Calculated properties

Compound	Space group	experiment	Functional	Volume per atom [A^3/atom]
RbW2O6	Fd-3m	-	r²SCAN	15
CoIr4Al5	R-3m	-	r²SCAN	13
gallium triiodide	R-3	GaI3 (P21/c): volume = 41.08 Å³/atom (diffraction)	r2SCAN+D4	36
ordered Mg0.4Cd0.6Te	R3m	-	r²SCAN	35
Pb2HfTiO6	Cm	-	HSE06	14
CaMg5P4	P-3m1	-	r²SCAN	20
CuMnF4	I4/mcm	-	r2SCAN+rVV10	11
Ca2C3	C2/m	-	r²SCAN	15